First-principles data

[r2SCAN+U+rVV10] trigonal Br6MnNaRu (space group P312, trigonal): theoretical smallest direct gap = 0.49 eV
[r2SCAN+U] tetragonal MnO2 (space group P42/m, tetragonal): mean atomic volume = 13.9 A^3/atom; vs measured: MnO2 (P42/mnm): volume 9.26 Å³/atom (diffraction)
[GGA-PBE] tetragonal F2Ge (space group P41212, tetragonal): magnetic moment per atom = 0.00 μB/atom
[r²SCAN] trigonal B2FO3Rb (space group P-3, trigonal): mean atomic volume = 12.8 A^3/atom
[r²SCAN] Ba2CoSbO6 (space group R-3m): formation enthalpy = -2.22 eV atom⁻¹
[r²SCAN] monoclinic Bi2LaNi (space group P21/m, monoclinic): modulus of rigidity (G) = 30 GPa, Young's modulus = 79 GPa
[HSE] cubic Li3Sb (space group Fm-3m, cubic): theoretical smallest direct gap = 3.03 eV; vs measured: Li3Sb (Fm-3m): smallest direct gap 3.1 eV (film, optical)
[HSE] orthorhombic Br2S2 (space group Aea2, orthorhombic): theoretical band gap = 3.28 eV
[r²SCAN] tetragonal Bi2LaLi (space group P4/nmm, tetragonal): magnetic moment per atom = 0.00 μB/atom
[r²SCAN] cubic AgPb3 (space group Pm-3m, cubic): mass per unit volume = 10.97 g/cc, cohesive energy (E_coh) = 2.73 eV atom⁻¹, N(EF) = 0.55 per eV per atom
[r2SCAN0] orthorhombic B2F7Rb (space group Imm2, orthorhombic): mean atomic volume = 16.9 A^3/atom
[r²SCAN] Li2MnSi (space group P4/nmm): mass per unit volume = 2.90 g/cc, cohesive energy (E_coh) = 3.07 eV atom⁻¹
[r²SCAN] hexagonal GeLaNa (space group P-62m, hexagonal): magnetic moment per atom = 0.00 μB/atom
[G0W0 with spin-orbit coupling] triclinic Lu2O13Te5 (space group P-1, triclinic): theoretical band gap = 4.83 eV
[GGA-PBEsol] tetragonal ClCs3O (space group I4/mcm, tetragonal): magnetic moment per atom = 0.00 μB/atom
[GGA-PBE] monoclinic CrCs2O4 (space group C2/m, monoclinic), compare: structure: volume per atom (PBE) = 22.87 A^3/atom, PBE formation energy = -2.033 eV atom⁻¹; vs measured: CrCs2O4 (Pnma): volume 20.71 Å³/atom (diffraction), formation enthalpy -341.45 kcal/mol (298.15 K, solution calorimetry)
[r2SCAN+U] cubic Ba4Fe6O13 (space group I-43m, cubic): maximum local moment m_max = 3.69 μ_B, magnetisation μ0M = 0.00 T, energy change from FM to the most stable non-FM ordering = -314 meV per magnetic atom
[r²SCAN] monoclinic Al3Fe5O12 (space group Pc, monoclinic): formation enthalpy = -2.22 eV atom⁻¹
[r2SCAN+U] rhombohedral FeO2Tl (space group R3, rhombohedral): mass per unit volume = 6.65 g/cc
[r2SCAN+U] ilmenite-type MnGeO3 (space group R-3): theoretical smallest direct gap = 2.68 eV
[r2SCAN+rVV10] U2NSe2 (space group Pnma): energy change from FM to the most stable non-FM ordering = 34 meV per magnetic atom
[r²SCAN] Ca2BrCl3 (space group Pn-3m): r2SCAN high-frequency relative permittivity = 3.07
[r2SCAN+U] triclinic Ba8Co6Nb2O23 (space group P1, triclinic): maximum local moment m_max = 2.88 μ_B, magnetisation μ0M = 0.22 T, energy change from FM to the most stable non-FM ordering = 137 meV per magnetic atom
[r2SCAN+rVV10] trigonal CaMg4P4Zn (space group P3m1, trigonal): static relative permittivity = 16.6